formula & symmetry & case & lab value & theory & remark & result \\
\hline
Na4TlI5 & Immm & - & - & DFT-r2SCAN & without LO-TO splitting & highest-frequency Γ mode without LO–TO splitting 156 1/cm \\
Sn$_{5}$GeAs$_{6}$ & Cm, #8 & - & - & rVV10 & - & calculated bandgap energy 0.0 eV \\
ZrRhNiZn & F-43m & - & - & MACE-MPA-0 (machine-learned potential) & without LO-TO splitting & highest-frequency Γ mode without LO–TO splitting 198 1/cm \\
RbKLi2Se2 & P4mm & - & - & MACE-MPA-0 (machine-learned potential) & - & mean atomic volume 26 Å³ per atom \\
Mg2GeO4 & P-3m1 & - & Mg2GeO4 (Pnma): transverse speed of sound 4.22 km/s (polycrystal, 98.3% dense, 293 K, ultrasonic); Mg2GeO4 (olivine structure, Pnma): longitudinal speed of sound 7.31 km/s (polycrystal, bulk density 4.038 g/cm3) & rigid-ion Morse (force field) & - & single-crystal elastic constant C44 53.80 GPa; highest phonon frequency at q = 0 for the cell used in the calculation 882.6 1/cm; Hill-averaged Poisson ratio 0.307; longitudinal sound speed in the polycrystalline material 6.685 km/s; transverse acoustic velocity v$_{T}$ in polycrystalline form 3.529 km/s; θ$_{D}$ from the mean sound velocity 521.9 K \\
Au$_{3}$Sn$_{6}$BiSb$_{2}$ & C2/m, #12 & +1.5% uniaxial strain along [001], other dimensions held & - & DFT-PBEsol & without LO-TO splitting & highest-frequency Γ mode without LO–TO splitting 127 1/cm \\
BeMg$_{3}$S$_{2}$Se$_{2}$ & R3m, #160 & - & - & DFT-PBEsol & - & reciprocal of the direction-averaged inverse hole effective mass 0.620 mₑ; G$_{H}$ 19.04 GPa; Hill Young's modulus E$_{H}$ 51.44 GPa; single-crystal elastic constant C11 86.47 GPa; single-crystal elastic constant C12 41.38 GPa \\
SnGe5Se5Te & P3m1 & at 1.5 GPa & - & r2SCAN+SOC & - & calculated smallest valence-to-conduction band gap at the same k-point 0.479 eV \\
KHS & P2$_{1}$/m, #11 & - & - & DFT-HSE06 & - & calculated bandgap energy 4.4 eV \\
TaNSe & R$\bar{3}$m, #166 & - & - & HSE06+D3(BJ) & - & calculated smallest valence-to-conduction band gap at the same k-point 0.734 eV \\
MgGa$_{4}$O$_{7}$ & C2/c, #15 & - & - & DFT-HSE06 & - & calculated bandgap energy 4.5 eV \\
TaAu & Pmma, #51 & - & - & r2SCAN+SOC & - & electronic DOS in a window of about ±0.2 eV centered on the Fermi energy 0.706 states/eV per atom; avg. Fermi velocity v$_{F}$ 4.731 10⁵ m/s \\
Ca$_{2}$SeH$_{2}$ & I4/mmm, #139 & - & - & DFT-HSE06 & - & mean atomic volume 17 Å³ per atom \\
GaSi$_{2}$HS & P3m1, #156 & - & - & rev-vdW-DF2 & - & bulk modulus 32 GPa \\
Ti$_{2}$PtAu & Cmmm, #65 & - & - & PBEsol+DMFT & - & calculated bandgap energy 0.0 eV \\
W6AlGa2C3 & Cm & - & - & SG4 & - & electronic DOS in a window of about ±0.4 eV centered on the Fermi energy 0.595 states/eV per atom; energy of mixing ΔE$_{mix}$ (reference states: W$_{2}$GaC and W$_{2}$AlC, both in space group R3m) 3.714 meV per atom \\